DFT results

r2SCAN gives ordered Ge0.25Si0.75 in P3m1, trigonal (+1.2% biaxial strain parallel to (0001)) a mean atomic volume of 21 Å³/atom. PET-OMat-S (machine-learned potential) predicts that distrontium germanide in Fm-3m, cubic has a compression modulus of 27 GPa. RPA@r²SCAN predicts that ruthenium monoboride in P6_3/mmc, hexagonal has a heat of formation of -0.1 eV atom⁻¹. PBEsol gives tricalcium tungstate in C2/m, monoclinic (+1.5% [100] uniaxial strain) (remark: without LO-TO splitting) a highest phonon wavenumber at q = 0 (without LO–TO splitting) of 804 cm⁻¹. When unstrained Ca3WO6 (P21/c) is measured, the highest zone-centre phonon is 810 cm⁻¹ (polycrystal, Raman). r²SCAN+SOC gives Co3RhRu2Ta2 in C2/m, monoclinic a density of electronic states g(E) within roughly 0.2 eV on either side of the Fermi level of 0.866 states/eV per atom. PBEsol predicts that BiScRa2O6 in Fm-3m, cubic has a min. optical phonon freq. at Γ (imag. as negative) of 88.45 cm⁻¹, a one-third of the trace of the high-frequency dielectric tensor of 5.358, a polarization-averaged long-wavelength refractive index of 2.315 and a birefringence n∥ − n⊥ relative to the optic axis of 0.000. r²SCAN+D3(BJ) predicts that Sn3S2Se4 in Cm, monoclinic (+1.5% biaxial strain parallel to (001)) has a longest S bond length in the first coordination shell of 2.627 Å and an out-of-plane strain normal to (001) of -1.192 %. PBEsol predicts that CaMg3O4 in Pmmm, orthorhombic has a min. optical phonon freq. at Γ (imag. as negative) of 156.7 cm⁻¹, a directionally averaged lattice thermal conductivity κL at 300 K of 11.32 W/m-K and an average κL at 300 K (isotopically pure) of 11.47 W/m-K.